Calculated properties

- WAl₄ in I4/m, tetragonal: PBEsol calculated E_gap 0.0 eV
- Si₃GeC₄ in Cm, monoclinic, Cm chemical order, 42% hetero-pairs: MGGAC calculated E_gap 2.8 eV
- In₇GaAs₄P₄ in Pm, monoclinic: HSE06 calculated E_gap 0.8 eV
- Cu₃AsS₄ in P-43m, cubic, [001] axis strained uniaxially by +3%: HSE06 calculated E_gap 0.0 eV [experimental value: unstrained Cu3AsS4 (Pmn21): band gap 1.36 eV]